Simulation summary

crystal  symmetry  system  method  remark  volume [Å³ per atom]  experiment
GeTe2  I-42d  -  PET-MAD-S 1.6 (machine-learned potential)  doubtful: it relaxed to a cell whose proportions differ from the given one's by over 8%  35.1  -
Fe6PtPd  C2/m  C2/m order  EAM (force field)  -  12.3  -
ScAuSn5  P4/mmm  -  HSE06  -  25.1  -
PdNiSn4  P4/mmm  -  PBEsol  -  21.0  -
aluminium telluride (Al2Te3)  I4_1md, tetragonal  -  PBEsol  -  34.6  -
D022 NbPd3  I4/mmm, tetragonal  +1.5% biaxial strain in the (110) plane  r2SCAN  -  15.6  unstrained NbPd3 (I4/mmm): volume = 14.90 Å³/atom (diffraction)
Y5AgSe8  I-4  -  r2SCAN  -  23.7  -
MgZrCu4  F-43m, cubic  -  revTPSS  -  14.2  -
Zr4AgC2Bi  P-6m2, hexagonal  -  vdW-DF-cx  -  17.7  -
Hf2ZrGeO8  P-42m, tetragonal  -  LAK  -  10.9  -
Ga2B3N5  Cm, monoclinic  -1.5% biaxial strain in the (010) plane  PET-MAD-S 1.6 (machine-learned potential)  -  7.6  -
CoPdNi  Imm2, orthorhombic  +0.8% biaxial strain in the (001) plane  MACE-MPA-0 (machine-learned potential)  -  12.7  -